KNbO3 [#38], substitutional Sr on the K site (SrK), substitution level 1/6 / r²SCAN / unit-cell edge length a 4.000 Å / unit-cell parameter b 5.659 Å / c-axis length 5.662 Å / avg. dopant–NN distance (12 neighbors) 2.784 Å / volumetric strain based on volume per atom -1.504 %
Na3CoO2 [P42/mnm], (100) surface, 13.9 Å film / HSE06 / magnetization M 0.33 μB per atom
ZrTi2Co2Si3 [#63] / r²SCAN / formation enthalpy -0.77 eV per atom
Nb8Ru [#139] / r²SCAN / near-Fermi-level density of states (DOS, window half-width ≈ 0.2 eV) 0.910 states/eV per atom
CaIrO3-type MgGeO3 (110), 5.4 Å thick film / LDA (remark: doubtful: it includes the strain energy of another functional's geometry) / E_surf 1.45 J/m^2
Hg4Zn3Se2Te5 [#8], substitutional Ga on the Hg site (GaHg) (site 3 of 4), substitution level 1/12 / SG4 (remark: doubtful: it includes the strain energy of another functional's geometry) / energy of substitution -0.12 eV
Pd2Te2SeS, substitutional Br on the Se site (BrSe) in a sheet, substitution level 1/4 / LDA / near-Fermi-level density of states (DOS, window half-width ≈ 0.4 eV) 0.483 states/eV per atom
Y4AgAl3 [P4/mmm], (110) surface, 7.5 Å film / r2SCAN+SOC / work function Φ 3.59 eV
Ta3W2Mo3 (100) [#71], 8.0 Å thick film / r2SCAN+SOC / near-Fermi-level density of states (DOS, window half-width ≈ 0.2 eV) 0.791 states/eV per atom
VMoMnFeAl [#160] / HISS / near-Fermi-level density of states (DOS, window half-width ≈ 0.4 eV) 0.363 states/eV per atom
LaTaN2O [P21/m], (010) surface, 7.8 Å film / r²SCAN / CBM depth below vacuum 1.63 eV
Ta6C3N [R3], Ge substituting for C (site 3 of 3), 1 in 12 / HSE06 / near-Fermi-level density of states (DOS, window half-width ≈ 0.4 eV) 0.311 states/eV per atom
Ca2HfPt7P3 [I-4m2], neutral Pt vacancy (site 1 of 4), 26-atom cell / r2SCAN+D3(BJ)-ATM+SOC / near-Fermi-level density of states (DOS, window half-width ≈ 0.4 eV) 0.319 states/eV per atom
ordered Hf0.75Ti0.25Ir3 [#123], neutral Ir vacancy (VIr) (site 4 of 5), 32-atom supercell, elemental reference states / PBEsol / defect formation energy 2.91 eV
Co3CuNi [#8] / EAM (force field) / S-wave velocity of the polycrystalline material 2.755 km s⁻¹ / Debye temperature Θ_D from the average sound velocity 410.6 K
FrK2As [Fm-3m], (110) surface, 5.9 Å film / mBEEF / CBM depth below vacuum 1.92 eV
Sr3Ag8In3 [C2/m] / HSE06 / near-Fermi-level density of states (DOS, window half-width ≈ 0.4 eV) 0.396 states/eV per atom
Pd3Te2 (010) [#72], 21.9 Å thick film / r²SCAN / E_surf 0.40 J/m^2
Ti6Nb3Fe2Co [Cmmm] / PET-OMat-S (machine-learned potential) / formation enthalpy -0.17 eV per atom
Rb2CaZn2S4 (010) [#12], 4.0 Å thick film / PBEsol / CBM depth below vacuum 1.87 eV
La2Zr3Zn2 (11-20) [#160], 7.6 Å thick film / PBEsol / work function Φ 3.38 eV
Cr2Al3 [P4132], (001) surface, 11.3 Å film / rev-vdW-DF2 (remark: doubtful) / work function Φ 4.46 eV
ordered CdSe0.5Te0.5 (110) [#31], 8.0 Å thick film / BLYP / calculated smallest valence-to-conduction band gap at the same k-point 0.651 eV
chalcopyrite AgAlSe2 [#122], substitutional Ge on the Al site (GeAl), substitution level 1/10 / DD-r2SCANH / calculated max. energy gap near E_F 0.942 eV / calculated energy separation between the highest filled and lowest empty states 0.853 eV / total magnetic moment per cell 1 μ_B / largest atomic spin magnetic moment 0.149 μ_B [experiment: undoped AgAlSe2 (I-42d): band gap 2.55 eV]
TaTi3Si2Ge2 [#25] / HSE06 / near-Fermi-level density of states (DOS, window half-width ≈ 0.4 eV) 0.390 states/eV per atom
Y2RhPd [#225] / PBEsol / near-Fermi-level density of states (DOS, window half-width ≈ 0.2 eV) 0.496 states/eV per atom / average Fermi velocity 6.812 10⁵ m/s
TiVC2 (11-20) [#194], 7.4 Å thick film / HSE06 (remark: doubtful: it includes the strain energy of another functional's geometry) / E_surf 2.97 J/m^2
huntite-type TmAl3B4O12, substitutional N on the O site (NO) (site 1 of 3), substitution level 1/24 / PBEsol / unit-cell edge length a 9.313 Å / c-axis length 7.226 Å / average distance from the dopant site to its nearest neighbor 1.430 Å / volumetric strain based on volume per atom 0.628 %
Ba5Se2S2Te [#71] / MACE-MPA-0 (machine-learned potential) / formation enthalpy -1.99 eV per atom
VNi2Zn [#123], neutral Ni vacancy (Vac_Ni), cell size N_atoms = 32 / HSE06 / near-Fermi-level density of states (DOS, window half-width ≈ 0.4 eV) 0.461 states/eV per atom
Mg2AuAg (110) [#225], 4.6 Å thick film / HSE06 (remark: doubtful) / near-Fermi-level density of states (DOS, window half-width ≈ 0.2 eV) 0.461 states/eV per atom
AgAl, (100) thin film, ~9 Å slab cut parallel to {110} of the cubic parent structure, with Ga occupying the outermost Al sites / HSE06 / work function Φ 4.09 eV